DFT results

We ran HSE06 hybrid DFT on Cr2S2ClI (Pmm2, orthorhombic) and found that its largest single-site spin moment (m_max) is 3.069 Bohr magnetons.
As measured, Cu4O3 (I41/amd) has an ordered moment of 0.46 μB (for Cu, on Cu²⁺, the only magnetic site, by neutron diffraction, on a natural single crystal). We ran HSE06 hybrid DFT on paramelaconite (Cu4O3) ((110)-plane biaxial strain: -2.4%, cell clamped out of plane) and found that its largest single-site spin moment (m_max) is 0.722 Bohr magnetons.
When NiRhF6 (R-3) is calculated with r2SCAN meta-GGA, the largest single-site spin moment (m_max) is 1.834 Bohr magnetons.
When the cesium uranium iodide Cs2UI6 (Fm-3m, cubic) is calculated with GGA-PBEsol, the largest single-site spin moment (m_max) is 2.048 Bohr magnetons.
When the barium zinc manganese oxide BaZnMnO4 (Fmm2, orthorhombic) is calculated with r2SCAN meta-GGA, the largest single-site spin moment (m_max) is 2.732 Bohr magnetons.
When MnGeO3 (orthorhombic, Pbca) is measured, the ordered moment is 4.37 μB (for Mn, 1.1 K, Mn I site). We ran HSE06 hybrid DFT on MnGeO3 (Cmcm) (remark: not the ground state) and found that its largest single-site spin moment (m_max) is 4.589 Bohr magnetons.
We ran GGA-PBEsol on the manganese aluminum titanium oxide MnAl2TiO6 (R3, rhombohedral) (remark: not the ground state) and found that its largest single-site spin moment (m_max) is 4.030 Bohr magnetons.
We ran HSE06 hybrid DFT on NpCuPO (P4/nmm, tetragonal) (+1.6% uniaxial strain parallel to [001]) and found that its largest single-site spin moment (m_max) is 3.073 Bohr magnetons.
We ran GGA-PBEsol on the platinum iron nickel silicide Pt2FeNi2Si2 (C2/m, monoclinic) (spin spiral, turn angle 120°) and found that its largest single-site spin moment (m_max) is 1.823 Bohr magnetons and its electronic DOS in a window of about ±0.4 eV centered on the Fermi energy is 0.797 states/eV per atom.
We ran HSE06 hybrid DFT on C12H36Br2P4Tc (I-42m, tetragonal) and found that its largest single-site spin moment (m_max) is 0.864 Bohr magnetons.
When the osmium chloride OsCl4 (Cmmm, orthorhombic) (+2% (001) biaxial strain) is calculated with PBEsol+SOC, the largest single-site spin moment (m_max) is 1.131 Bohr magnetons and the largest absolute orbital contribution to an atom's magnetic moment is 0.150 Bohr magnetons.
We ran TASK on FeMoS4Cl (P4/nmm) and found that its largest single-site spin moment (m_max) is 3.766 Bohr magnetons.
When intermetallic CrFe2Pd (Fm-3m, cubic) is calculated with GGA-PBEsol (remark: not the ground state; doubtful), the largest single-site spin moment (m_max) is 2.199 Bohr magnetons.
When InCoGaF6 (C2) is calculated with HSE06 hybrid DFT (remark: doubtful: two programs disagree under PBEsol), the largest single-site spin moment (m_max) is 2.740 Bohr magnetons.
We ran DFT-LDA on C8H28F6N2O4V2 (P-1, triclinic) and found that its largest single-site spin moment (m_max) is 0.960 Bohr magnetons.
When the scandium manganese chloride ScMnCl5 (C2/c, monoclinic) (parallel spins) is calculated with PBEsol+U, the largest single-site spin moment (m_max) is 4.406 Bohr magnetons.
When the ruthenium indium oxide RuInO4 (P21/c, monoclinic) (+1.5% (001) biaxial strain) is calculated with HSE06 hybrid DFT, the largest single-site spin moment (m_max) is 2.125 Bohr magnetons.
In experiments on Gd2O2S (P-3m1), the ordered moment is 6.78 μB (powder, for Gd, 1.8 K, magnetisation plateau above 12 T). We ran r2SCAN meta-GGA on hexagonal Gd2O2S (P-3m1, trigonal) and found that its largest single-site spin moment (m_max) is 6.753 Bohr magnetons.
We ran HSE06 hybrid DFT on Ba3ScFe2O9 (P-3m1) and found that its largest single-site spin moment (m_max) is 3.464 Bohr magnetons.
We ran HSE06 hybrid DFT on the thallium manganese tin fluoride Tl4MnSnF12 (R-3m, rhombohedral) (under 6 GPa) and found that its largest single-site spin moment (m_max) is 2.847 Bohr magnetons.
When HNiOCl (Cm) (spins parallel) is calculated with PBEsol+SOC, the largest single-site spin moment (m_max) is 1.500 Bohr magnetons and the largest absolute orbital contribution to an atom's magnetic moment is 0.133 Bohr magnetons.
When La3MnAlS7 (P63) (spins ferromagnetic) is calculated with TM, the largest single-site spin moment (m_max) is 4.253 Bohr magnetons.
We ran HSE06 hybrid DFT on VSe (P63/mmc) (+1.2% biaxial strain in the (10-10) plane) (remark: not the ground state) and found that its largest single-site spin moment (m_max) is 2.737 Bohr magnetons.
Experiment gives unstrained CoO (NaCl type, Fm-3m) an ordered moment of 3.8 μB (for Co, extrapolated to 0 K). We ran HSE06 hybrid DFT on rock-salt CoO (Fm-3m, cubic) (-1.6% (110) biaxial strain) (remark: not the ground state) and found that its largest single-site spin moment (m_max) is 2.722 Bohr magnetons.
When Rb2CrCl2Br2 (I4/mmm) (spins ferromagnetic) is calculated with HSE06 hybrid DFT, the largest single-site spin moment (m_max) is 3.702 Bohr magnetons.
When the manganese zinc sulfide MnZnS2 (P3m1, trigonal) (ferromagnetic (0001) planes stacked antiferromagnetically) is calculated with r2SCAN meta-GGA, the largest single-site spin moment (m_max) is 4.403 Bohr magnetons and the energy difference ΔE with respect to the ferromagnetically initialised state is -9.48 meV per Mn atom.
When the strontium yttrium iron oxide Sr2YFe3O9 (P-3m1, trigonal) is calculated with HSE06 hybrid DFT, the largest single-site spin moment (m_max) is 3.920 Bohr magnetons.
When C14H16Cu2N8S4 (P-1, triclinic) (under 0.5 GPa) is calculated with HSE06+D3(BJ), the largest single-site spin moment (m_max) is 0.592 Bohr magnetons.
When intermetallic CoNi5Cu4 (P4/mmm, tetragonal) is calculated with vdW-DF-C09, the largest single-site spin moment (m_max) is 1.617 Bohr magnetons.
When a freestanding sheet of CrOCl (+1% in-plane uniaxial strain perpendicular to the shortest lattice vector, other dimensions fixed) is calculated with HSE06 hybrid DFT, the largest single-site spin moment (m_max) is 2.913 Bohr magnetons.
We ran M08-SO on RbFeO6I (P312, trigonal) (under 5 GPa) and found that its largest single-site spin moment (m_max) is 2.277 Bohr magnetons and its 50th-percentile optical transition energy is 13.44 eV.
We ran MS1 on the cadmium iron oxide CdFe2O4 (Imma, orthorhombic) and found that its largest single-site spin moment (m_max) is 3.999 Bohr magnetons.